Calculated properties

Ga<sub>2</sub>GeTe (space group I-42d, #122) / r²SCAN / computed lowest direct bandgap: 0.69 eV
indium gallium oxide (In<sub>3</sub>GaO<sub>6</sub>) (space group R-3, #148) / HSE06 / computed lowest direct bandgap: 3.14 eV / computed E<sub>g</sub>^SOC: 3.06 eV
Cu2ZnGeTe2S2 (space group P1) / HSE06 / computed lowest direct bandgap: 1.25 eV
zinc beryllium telluride (ZnBe<sub>3</sub>Te<sub>4</sub>) (space group P-43m, #215) / HSE06 / computed lowest direct bandgap: 2.71 eV / computed E<sub>g</sub>^SOC: 2.40 eV
ε-Ag<sub>2</sub>V<sub>4</sub>O<sub>11</sub> / HSE06 / computed lowest direct bandgap: 2.11 eV
TlAgS (space group Pnma) / HSE06 / computed lowest direct bandgap: 1.07 eV
Na<sub>2</sub>HgGeTe<sub>4</sub> (space group I-42m, #121) / HSE06 / computed lowest direct bandgap: 0.64 eV / computed E<sub>g</sub>^SOC: 0.50 eV / density: 5.66 g/cm³ / signed distance to the hull of all other phases (positive above): 41 meV per atom
NiSn(BO<sub>3</sub>)<sub>2</sub> (space group R-3, #148) / HSE06 / computed lowest direct bandgap: 5.29 eV
Bi<sub>4</sub>Te<sub>3</sub>Se<sub>3</sub> (space group R3m, #160) / HSE06+D3 / computed lowest direct bandgap: 0.40 eV / density: 8.15 g/cm³ / signed distance to the hull of all other phases (positive above): 0 meV per atom
calcium lutetium telluride (CaLu<sub>2</sub>Te<sub>4</sub>) (space group P2/m, #10) / HSE06 / computed lowest direct bandgap: 1.22 eV
Ga<sub>2</sub>SiTe (space group P-4m2, #115) / HSE06 / computed lowest direct bandgap: 1.67 eV / density: 4.73 g/cm³ / signed distance to the hull of all other phases (positive above): 40 meV per atom
calcium gallium oxide (CaGa<sub>12</sub>O<sub>19</sub>) (space group P6<sub>3</sub>mc, #186) / HSE06 / computed lowest direct bandgap: 3.87 eV / computed E<sub>g</sub>^SOC: 3.87 eV
Cu<sub>2</sub>MgSiSeS<sub>3</sub> (space group Pmn2<sub>1</sub>, #31) / HSE06 / computed lowest direct bandgap: 2.77 eV
silver indium gallium selenide (Ag<sub>2</sub>InGaSe<sub>4</sub>) (space group I-4, #82) / HSE06 / computed lowest direct bandgap: 1.16 eV [experiment: AgGa0.5In0.5Se2 (alloy, I-42d): band gap = 1.4 eV (optical transmission edge)]
stannite Cu2CdSiTe4 (space group I-42m) / HSE06 / computed lowest direct bandgap: 1.29 eV
InAl2N3 (space group P63mc) / HSE06 / computed lowest direct bandgap: 2.47 eV
lithium scandium sulfide (LiScS<sub>2</sub>) (space group R-3m, #166) / r²SCAN / computed lowest direct bandgap: 2.79 eV
Be<sub>2</sub>GeSiP<sub>4</sub> (space group I-4, #82) / HSE06 / computed lowest direct bandgap: 1.91 eV
zinc-blende CdSe / HSE06 / computed lowest direct bandgap: 1.47 eV / computed E<sub>g</sub>^SOC: 1.34 eV / density: 5.48 g/cm³ / signed distance to the hull of all other phases (positive above): -432 meV per atom [experiment: band gap = 1.7 eV (sphalerite, 300 K, direct), density = 5.66 g/cm³ (zinc blende)]
lutetium zirconium oxide (Lu<sub>2</sub>ZrO<sub>5</sub>) (space group Cmcm, #63) / HSE06 / computed lowest direct bandgap: 5.97 eV / computed E<sub>g</sub>^SOC: 5.78 eV
La<sub>2</sub>Zr<sub>2</sub>O<sub>7</sub> pyrochlore / r²SCANh / computed lowest direct bandgap: 5.45 eV / computed E<sub>g</sub>^SOC: 5.42 eV / density: 6.04 g/cm³ / signed distance to the hull of all other phases (positive above): -60 meV per atom [experiment: density = 5940 kg/m³, or 5.94 g/cm³]
lead gallium oxide (PbGa<sub>2</sub>O<sub>4</sub>) (space group Ama2, #40) / HSE06 / computed lowest direct bandgap: 4.80 eV
Bi2SiO5 (space group Cmc21), no spin / r²SCAN / computed lowest direct bandgap: 3.31 eV
zircon-type YCrO<sub>4</sub> / r²SCANh / computed lowest direct bandgap: 1.59 eV / computed E<sub>g</sub>^SOC: 1.51 eV / density: 4.34 g/cm³ / signed distance to the hull of all other phases (positive above): -16 meV per atom
Ca2In2O5 (space group Pnma) / HSE06 / computed lowest direct bandgap: 2.71 eV / computed E<sub>g</sub>^SOC: 2.71 eV / density: 5.06 g/cm³ / signed distance to the hull of all other phases (positive above): 55 meV per atom
ilmenite-type MgTiO<sub>3</sub> / r²SCAN+U / computed lowest direct bandgap: 4.17 eV [experiment: band gap = 3.7 eV (geikielite)]
Na<sub>3</sub>B<sub>3</sub>As<sub>2</sub>O<sub>9</sub> (space group P2<sub>1</sub>/c, #14) / r²SCANh / computed lowest direct bandgap: 5.15 eV / computed E<sub>g</sub>^SOC: 5.11 eV / density: 3.18 g/cm³ / signed distance to the hull of all other phases (positive above): 155 meV per atom
scandium indium sulfide (ScIn<sub>3</sub>S<sub>6</sub>) (space group I4<sub>1</sub>/amd, #141) / HSE06 / computed lowest direct bandgap: 1.88 eV / computed E<sub>g</sub>^SOC: 1.80 eV / density: 4.08 g/cm³ / signed distance to the hull of all other phases (positive above): 20 meV per atom
tetragonal AgGaS<sub>2</sub> / HSE06 / computed lowest direct bandgap: 2.23 eV / density: 4.61 g/cm³ / signed distance to the hull of all other phases (positive above): -91 meV per atom [experiment: band gap = 2.67 eV, density = 4.7 g/cm³ (chalcopyrite, 298 K)]
Cu2HgSnTe3S (space group Cm, monoclinic) / HSE06 / computed lowest direct bandgap: 0.43 eV
8H-ZnS (space group P6<sub>3</sub>mc, #186) / r²SCANh / computed lowest direct bandgap: 3.39 eV / density: 4.13 g/cm³ / signed distance to the hull of all other phases (positive above): -619 meV per atom [experiment: band gap = 3.83 eV (8H); ZnS (phase not stated): density = 4.1 g/cm³ (Ag-activated, small amount)]
rock-salt SrO (space group Fm-3m, #225) / HSE06 / computed lowest direct bandgap: 4.88 eV / density: 5.03 g/cm³ / signed distance to the hull of all other phases (positive above): -777 meV per atom [experiment: smallest direct gap = 5.79 eV (NaCl structure, 2 K, at X), density = 4.99 g/cm³ (rock salt, 300 K, X-ray density)]